With GFN1-xTB (tight binding), we obtain for zinc-blende SiGe (space group F-43m) a polycrystalline shear modulus in the Voigt-Reuss-Hill approximation of 39.28 GPa, an E_VRH of 100.6 GPa, a relative energy vs. the Imm2 polymorph of 12.74 meV per atom, a VRH Poisson's ratio of 0.281 and an estimated Vickers hardness (empirical correlation) of 5.932 GPa. Calculations on TiMoN₂ (space group P3̄m1, no. 164) with MACE-MPA-0 (machine-learned potential) yield a polycrystalline shear modulus in the Voigt-Reuss-Hill approximation of 164.7 GPa, an E_VRH of 428.8 GPa, a stiffness matrix element C11 of 578.6 GPa, a stiffness matrix element C12 of 233.1 GPa, a stiffness matrix element C13 of 230.6 GPa and a stiffness matrix element C33 of 709.4 GPa. With DFT (PBEsol), we obtain for RbCs₃BrICl₂ (space group P4/mmm, no. 123) a polycrystalline shear modulus in the Voigt-Reuss-Hill approximation of 5.88 GPa, an E_VRH of 15.28 GPa, a stiffness matrix element C11 of 29.43 GPa, a stiffness matrix element C12 of 3.67 GPa and a stiffness matrix element C13 of 3.96 GPa. Calculations on ScPb2VO6 (space group P4/mmm) with PET-OMat-S (machine-learned potential) yield a polycrystalline shear modulus in the Voigt-Reuss-Hill approximation of 51.29 GPa, an E_VRH of 137.5 GPa, a stiffness matrix element C11 of 248.5 GPa, a stiffness matrix element C12 of 88.43 GPa, a stiffness matrix element C13 of 88.97 GPa and a stiffness matrix element C33 of 264.2 GPa. With PET-OMat-S (machine-learned potential), we obtain for MnNbP2 (space group P-3m1) a polycrystalline shear modulus in the Voigt-Reuss-Hill approximation of 90.25 GPa, an E_VRH of 222.9 GPa, a stiffness matrix element C11 of 183.1 GPa, a stiffness matrix element C12 of 67.72 GPa, a stiffness matrix element C13 of 137.9 GPa and a stiffness matrix element C33 of 349.6 GPa. Calculations on InY₂AlN₄ (space group P3m1, no. 156) with PET-OMat-S (machine-learned potential) yield a polycrystalline shear modulus in the Voigt-Reuss-Hill approximation of 33.67 GPa, an E_VRH of 92.18 GPa, a stiffness matrix element C11 of 166.5 GPa, a stiffness matrix element C12 of 95.18 GPa, a stiffness matrix element C13 of 91.99 GPa and a stiffness matrix element C33 of 162.9 GPa. Calculations on ZnAl2S4 (space group Fd-3m) with SevenNet-0 (machine-learned potential) yield a polycrystalline shear modulus in the Voigt-Reuss-Hill approximation of 38.59 GPa, an E_VRH of 100.4 GPa, a stiffness matrix element C11 of 116.1 GPa, a stiffness matrix element C12 of 68.05 GPa and a stiffness matrix element C44 of 53.02 GPa. With DFT (PBE), we obtain for MgTe (space group Fm-3m) a polycrystalline shear modulus in the Voigt-Reuss-Hill approximation of 31.12 GPa, an E_VRH of 76.32 GPa and an energy relative to wurtzite of 67.47 meV per atom. With SevenNet-0 (machine-learned potential), we obtain for IrNi2Si6 (space group P-3m1) a polycrystalline shear modulus in the Voigt-Reuss-Hill approximation of 8.70 GPa, an E_VRH of 25.64 GPa, a stiffness matrix element C11 of 166.8 GPa, a stiffness matrix element C12 of 159.6 GPa, a stiffness matrix element C13 of 147.5 GPa and a stiffness matrix element C33 of 223.9 GPa. Calculations on Fe₂PtPd (space group Pmmm, no. 47) with MACE-MPA-0 (machine-learned potential) yield a polycrystalline shear modulus in the Voigt-Reuss-Hill approximation of 80.54 GPa and an E_VRH of 211.3 GPa. With MACE-MPA-0 (machine-learned potential), we obtain for GeTiO3 (space group Pm-3m) a polycrystalline shear modulus in the Voigt-Reuss-Hill approximation of 59.93 GPa, an E_VRH of 159.5 GPa, a stiffness matrix element C11 of 271.9 GPa, a stiffness matrix element C12 of 99.64 GPa, a stiffness matrix element C44 of 46.85 GPa and a VRH Poisson's ratio of 0.331. With MACE-MPA-0 (machine-learned potential), we obtain for CsAu₃Se₂ (space group P3̄m1, no. 164) (on the lattice of CsAu3S2) a polycrystalline shear modulus in the Voigt-Reuss-Hill approximation of 3.16 GPa, an E_VRH of 8.30 GPa, a stiffness matrix element C11 of 15.27 GPa, a stiffness matrix element C12 of 8.51 GPa, a stiffness matrix element C13 of 6.02 GPa and a stiffness matrix element C33 of 6.21 GPa. With MACE-MPA-0 (machine-learned potential), we obtain for BaSrTa2O6 (space group P4/mmm) a polycrystalline shear modulus in the Voigt-Reuss-Hill approximation of 71.36 GPa, an E_VRH of 187.9 GPa, a stiffness matrix element C11 of 321.6 GPa, a stiffness matrix element C12 of 97.20 GPa, a stiffness matrix element C13 of 95.67 GPa and a stiffness matrix element C33 of 320.3 GPa. Calculations on Si3GeP4SeO (space group P1) with MACE-MPA-0 (machine-learned potential) yield a polycrystalline shear modulus in the Voigt-Reuss-Hill approximation of 27.38 GPa, an E_VRH of 68.24 GPa, a VRH Poisson's ratio of 0.246, a polycrystalline P-wave velocity of 5.144 km s⁻¹, a S-wave velocity of the polycrystalline material of 2.984 km s⁻¹ and a θD from elastic constants of 361.5 K. When InN (P63mc) is measured, the C12 is 104 GPa (wurtzite, 300 K). When InN (P63mc) is measured, the C11 is 225 GPa (film, grazing-incidence inelastic x-ray scattering), the C13 is 108 GPa (film, grazing-incidence inelastic x-ray scattering) and the C33 is 265 GPa (film, grazing-incidence inelastic x-ray scattering). With r2SCAN meta-GGA, we obtain for wurtzite indium mononitride (space group P6₃mc, no. 186) a polycrystalline shear modulus in the Voigt-Reuss-Hill approximation of 56.87 GPa, an E_VRH of 150.1 GPa, a stiffness matrix element C11 of 223.1 GPa, a stiffness matrix element C12 of 109.9 GPa, a stiffness matrix element C13 of 89.57 GPa and a stiffness matrix element C33 of 226.8 GPa. Calculations on Sr₄RhNbO₈ (space group C2/m, no. 12) with MACE-MPA-0 (machine-learned potential) yield a polycrystalline shear modulus in the Voigt-Reuss-Hill approximation of 59.34 GPa and an E_VRH of 152.3 GPa. Calculations on LuTbFe₄ (space group F4̄3m, no. 216) with PET-OMat-S (machine-learned potential) yield a polycrystalline shear modulus in the Voigt-Reuss-Hill approximation of 43.79 GPa, an E_VRH of 109.7 GPa, a stiffness matrix element C11 of 128.2 GPa, a stiffness matrix element C12 of 46.75 GPa, a stiffness matrix element C44 of 45.97 GPa and a VRH Poisson's ratio of 0.253. Calculations on Li₂HfMoO₆ (space group R3, no. 146) with PET-OMAD-S (machine-learned potential) yield a polycrystalline shear modulus in the Voigt-Reuss-Hill approximation of 68.29 GPa, an E_VRH of 169.4 GPa, a stiffness matrix element C11 of 191.8 GPa, a stiffness matrix element C12 of 50.82 GPa, a stiffness matrix element C13 of 70.06 GPa and a stiffness matrix element C33 of 219.8 GPa. With MACE-MPA-0 (machine-learned potential), we obtain for In₂AlGaO₆ (space group Imm2, no. 44) a polycrystalline shear modulus in the Voigt-Reuss-Hill approximation of 38.26 GPa, an E_VRH of 101.4 GPa, a VRH Poisson's ratio of 0.325, a polycrystalline P-wave velocity of 5.858 km s⁻¹, a S-wave velocity of the polycrystalline material of 2.985 km s⁻¹ and a θD from elastic constants of 392.5 K. With MACE-MPA-0 (machine-learned potential), we obtain for spinel copper(II) gallate a polycrystalline shear modulus in the Voigt-Reuss-Hill approximation of 49.92 GPa, an E_VRH of 134.3 GPa, a stiffness matrix element C11 of 186.0 GPa, a stiffness matrix element C12 of 124.5 GPa, a stiffness matrix element C44 of 69.12 GPa and a VRH Poisson's ratio of 0.346. Calculations on Ba₂HfZrN₄ (space group P4mm, no. 99) with MACE-MPA-0 (machine-learned potential) yield a polycrystalline shear modulus in the Voigt-Reuss-Hill approximation of 37.32 GPa, an E_VRH of 100.3 GPa, a stiffness matrix element C11 of 145.8 GPa, a stiffness matrix element C12 of 120.6 GPa, a stiffness matrix element C13 of 74.65 GPa and a stiffness matrix element C33 of 143.1 GPa. With MACE-MPA-0 (machine-learned potential), we obtain for RuCo₃Si₈ (space group C2/m, no. 12) a polycrystalline shear modulus in the Voigt-Reuss-Hill approximation of 36.62 GPa, an E_VRH of 102.7 GPa, a VRH Poisson's ratio of 0.402, a polycrystalline P-wave velocity of 6.586 km s⁻¹, a S-wave velocity of the polycrystalline material of 2.664 km s⁻¹ and a θD from elastic constants of 377.4 K. Calculations on Al2AsSb (space group P-4m2) with MACE-MPA-0 (machine-learned potential) yield a polycrystalline shear modulus in the Voigt-Reuss-Hill approximation of 28.29 GPa, an E_VRH of 73.39 GPa, a stiffness matrix element C11 of 102.1 GPa, a stiffness matrix element C12 of 27.53 GPa, a stiffness matrix element C13 of 48.91 GPa and a stiffness matrix element C33 of 88.26 GPa. With SevenNet-0 (machine-learned potential), we obtain for BaAlGaO₃H₂ (space group P6̄2c, no. 190) a polycrystalline shear modulus in the Voigt-Reuss-Hill approximation of 31.74 GPa, an E_VRH of 83.72 GPa, a stiffness matrix element C11 of 125.0 GPa, a stiffness matrix element C12 of 84.58 GPa, a stiffness matrix element C13 of 47.17 GPa and a stiffness matrix element C33 of 101.4 GPa.